Computed values

intermetallic Zr6Ti4AgAu (space group I4/mmm, tetragonal) / EAM (force field) (remark: without LO-TO splitting) / highest-frequency Γ mode without LO–TO splitting 243 cm^-1
InSeH (space group P-1), on the lattice of AuSeH / r2SCAN+rVV10 (remark: without LO-TO splitting) / highest-frequency Γ mode without LO–TO splitting 4089 cm^-1
In3Ga4P4As3 (space group R3m, rhombohedral) / GFN1-xTB (tight binding) (remark: without LO-TO splitting) / highest-frequency Γ mode without LO–TO splitting 345 cm^-1
magnesium aluminum sulfide (MgAl2S4) (space group P-42m, tetragonal) / HSE06 (remark: without LO-TO splitting) / highest-frequency Γ mode without LO–TO splitting 495 cm^-1
B3N2Sb (space group P-4m2, tetragonal) / PBEsol (remark: without LO-TO splitting) / highest-frequency Γ mode without LO–TO splitting 1108 cm^-1
intermetallic MoIr (space group Cmmm, orthorhombic) / HSE06 (remark: without LO-TO splitting) / highest-frequency Γ mode without LO–TO splitting 262 cm^-1
In4Al3As2Sb5 (space group R3m, rhombohedral) / PET-OMat-S (machine-learned potential) (remark: without LO-TO splitting) / highest-frequency Γ mode without LO–TO splitting 335 cm^-1
A15 V3Ga, -3% (001) biaxial strain / PBEsol (remark: without LO-TO splitting) / highest-frequency Γ mode without LO–TO splitting 287 cm^-1
RbAgHfF6 (space group P312) / r²SCAN (remark: without LO-TO splitting) / highest-frequency Γ mode without LO–TO splitting 577 cm^-1
tantalum niobium germanide (TaNbGe) (space group Fmmm, orthorhombic), uniaxial strain ∥ [001]: +1% / PBEsol (remark: without LO-TO splitting) / highest-frequency Γ mode without LO–TO splitting 305 cm^-1
La3Y3Bi3Te2Se (space group Cm, monoclinic), at a pressure of 1 GPa / PET-MAD-S 1.6 (machine-learned potential) (remark: without LO-TO splitting) / highest-frequency Γ mode without LO–TO splitting 151 cm^-1
magnesium zinc chloride (MgZn2Cl6) (space group C2/m, monoclinic) / rVV10 (remark: without LO-TO splitting) / highest-frequency Γ mode without LO–TO splitting 317 cm^-1
titanium nickel germanide (TiNiGe) (space group Pnma, orthorhombic), uniaxial strain ∥ [010]: -1% / MACE-MPA-0 (machine-learned potential) (remark: without LO-TO splitting) / highest-frequency Γ mode without LO–TO splitting 285 cm^-1
Hf4CN3 (space group Pmmm, orthorhombic) / HSE06 (remark: without LO-TO splitting) / highest-frequency Γ mode without LO–TO splitting 625 cm^-1
BaO (space group F-43m) / LDA (remark: without LO-TO splitting) / highest-frequency Γ mode without LO–TO splitting 287 cm^-1 [observed: BaO (Fm-3m): highest zone-centre phonon 146 cm⁻¹ (infrared TO mode)]
BIBO (BiB3O6) / PBEsol (remark: without LO-TO splitting) / highest-frequency Γ mode without LO–TO splitting 1457 cm^-1 [observed: highest zone-centre phonon 1484 cm⁻¹ (single crystal, 300 K, polarized infrared reflectivity)]